Computed values

- GdTlSeTe (No. 160): PBE mean atomic volume 33.0 A^3/atom
- NiCuSe₂S₂ (No. 10), +0.5% [001] uniaxial strain: PBEsol mean atomic volume 16.7 A^3/atom
- Ca₂SSe (No. 187): PET-OMAD-S (machine-learned potential) mean atomic volume 29.2 A^3/atom
- rutile SnO₂: PBEsol mean atomic volume 12.1 A^3/atom [measured: volume = 11.91 Å³/atom (diffraction)]